DFT results

[HSE06] cubic antiperovskite AsCa3N, (100) surface, half a plane of Ca2N termination above CaAs, from the bulk band edges: E_vac − E_VBM = 2.44 eV
[r2SCAN] strontium titanium oxide [P21/m, #11], (001) surface, O termination above Sr, from the bulk band edges: E_vac − E_VBM = 6.05 eV [experiment: SrTiO3 (cubic perovskite, Pm-3m): ionisation energy = 7.5 eV ((001) face, photoelectron spectroscopy)]
[HSE06] Cu3In2GaSe6 (copper indium gallium selenide) [C2, #5], (20-1) surface, Se termination above Cu3In3Se4, from the bulk band edges: E_vac − E_VBM = 5.59 eV
[r2SCAN] BaGeO5Sn [C2/c, #15], (110) surface, O termination above Ba, from the bulk band edges: E_vac − E_VBM = 7.39 eV
[HSE06] NdNiB5O10 [P21/c], (010) surface, ending in half a plane of O over 2 B (out of NiB2O2), O, BO (out of BO2), O (out of BO2), NiO2 (out of NiB2O2), O, half a plane of O, NdB2, O, O, O, O, NdB2, 2 O, O, NiB2O2, O, BO2 and BO2, from the bulk band edges (remark: 4f levels left out): E_vac − E_VBM = 8.05 eV
[r2SCAN] TmP5 [P21/m], (10-1) surface, ending in P over TmP2, from the bulk band edges (remark: 4f levels left out): E_vac − E_VBM = 5.09 eV
[r2SCAN] Sr4ZrTi3O12 (strontium zirconium titanium oxide) [P4/mmm, #123], (100) surface, Sr4O4 termination above ZrTi3O8, from the bulk band edges: E_vac − E_VBM = 4.02 eV
[HSE06] Sr4Bi2O (strontium bismuth oxide) [I4/mmm, #139], (101) surface, half a plane of SrO termination above Sr, from the bulk band edges: E_vac − E_VBM = 2.65 eV
[r2SCAN+rVV10] RbTmS2 (rubidium thulium sulfide) [R-3m, #166], (10-11) surface, half a plane of Rb termination above S, from the bulk band edges (remark: 4f levels left out): E_vac − E_VBM = 4.45 eV
[HSE06] AsS6Sb3 [Pmc21, #26], (010) surface, S termination above As, S, S and Sb, from the bulk band edges: E_vac − E_VBM = 6.71 eV
[HSE06] orthorhombic CaZrO3 [Pnma], (100) surface, ending in 2 O over CaO, from the bulk band edges: E_vac − E_VBM = 7.44 eV
[HSE06] BeSe [P42/mnm], (100) surface, ending in Be over Se, from the bulk band edges: E_vac − E_VBM = 6.52 eV